DFT results

Formula; Space group; System; Method; Remark; Result; experiment
TiGeSi₂O₈; Immm, orthorhombic; -; r²SCAN; -; volume per atom 8.8 Å³ per atom; -
hafnium disulphide (HfS₂); -; two-dimensional structure, +0.75% equibiaxial in-plane strain; HSE06; -; calculated minimum direct energy gap 3.004 eV; -
potassium tantalum oxide (KTaO₃); Pm3̄m, cubic; (001) in-plane biaxial strain of -1%; GGA-PBEsol; doubtful; harmonic mean of the directional hole effective masses 1.428 m0; -
beta-gallium monosulfide; -; (0001) in-plane biaxial strain of +1.5%; r²SCAN; -; calculated minimum direct energy gap 1.805 eV; unstrained GaS (P63/mmc): smallest direct gap = 2.79 eV (powder, diffuse reflectance)